Calculated properties

When monoclinic RuCo6Ni (Pm) (under uniaxial strain of -2.25% in the [001] direction) is calculated with PBEsol, the net spin moment is 1.21 μB/atom.

We ran HSE06 on tetragonal CaMnSe2 (I4_1/amd) and found that its net spin moment is 0.00 μB/atom.

When high-temperature hexagonal CsCuCl3 (P = 1 GPa) is calculated with PBEsol, the net spin moment is 0.20 μB/atom.

When cubic Pb2FeTaO6 (Fm-3m) (magnetic moments reversed on every other (111) plane) is calculated with HSE06, the net spin moment is 0.00 μB/atom.

We ran PBEsol on Fe2Ni (C2/m) (+1% biaxial strain in the (001) plane) and found that its net spin moment is 1.82 μB/atom.

We ran AM05 on orthorhombic FeCo2Pt (Pmm2) (under uniaxial strain of +0.8% in the [010] direction) and found that its net spin moment is 1.56 μB/atom.

When hexagonal Fe2AsCl (P-6m2) is calculated with r²SCAN+rVV10, the net spin moment is 1.40 μB/atom.

We ran PBE on orthorhombic HfVO4 (Pmc2_1) (under uniaxial strain of -0.5% in the [001] direction) and found that its net spin moment is 0.17 μB/atom.

We ran PBE on monoclinic Cu4AlVO8 (P2/m) and found that its net spin moment is 0.00 μB/atom.

We ran PBE+U on tetragonal MgNi2O4 (I4_1/amd) and found that its net spin moment is 0.29 μB/atom.

When CsCl-type TiCu is calculated with r2SCAN, the net spin moment is 0.50 μB/atom.

When orthorhombic CoRhNi2Cu2 (Pmm2) is calculated with PBE, the net spin moment is 0.59 μB/atom.

We ran LDA on orthorhombic Co2SSe (C222) (fixed Fe2SSe cell) and found that its net spin moment is 0.00 μB/atom.

When MnCo4Ni3 (P-4m2) is calculated with PBEsol, the net spin moment is 1.43 μB/atom.

We ran r²SCAN+D4 on rock-salt TmSb and found that its net spin moment is 0.85 μB/atom.

We ran PBE+U on monoclinic Ni2ZrO4 (C2/c) and found that its net spin moment is 0.00 μB/atom.

When hexagonal LiVNBr (P-6m2) (P = 4 GPa) is calculated with LDA, the net spin moment is 0.09 μB/atom.

When monoclinic Fe2PtNi (P2/m) (under uniaxial strain of -1.5% in the [010] direction) is calculated with LDA, the net spin moment is 1.54 μB/atom.

When tetragonal CaAgCoAs2 (I-4m2) (under biaxial strain of -1% in the (001) plane) is calculated with optB88-vdW, the net spin moment is 0.00 μB/atom.

We ran PBEsol on tetragonal MoFe2Al (I4/mmm) (under biaxial strain of +2.25% in the (001) plane) and found that its net spin moment is 0.00 μB/atom.

In the lab, FePt (P4/mmm) shows a saturation moment per atom of 1.7 μB (magnetization). When rhombohedral FePt (R-3m) is calculated with AM05, the net spin moment is 1.57 μB/atom.

When orthorhombic Fe2CoPd (Imm2) (fixed Fe2CoNi cell) is calculated with LDA, the net spin moment is 1.55 μB/atom.

When orthorhombic Ru3Co (Imm2) (under uniaxial strain of +3% in the [010] direction) is calculated with PBEsol, the net spin moment is 0.00 μB/atom.

When H2NiO2 (P-3m1) is calculated with rVV10, the net spin moment is 0.40 μB/atom.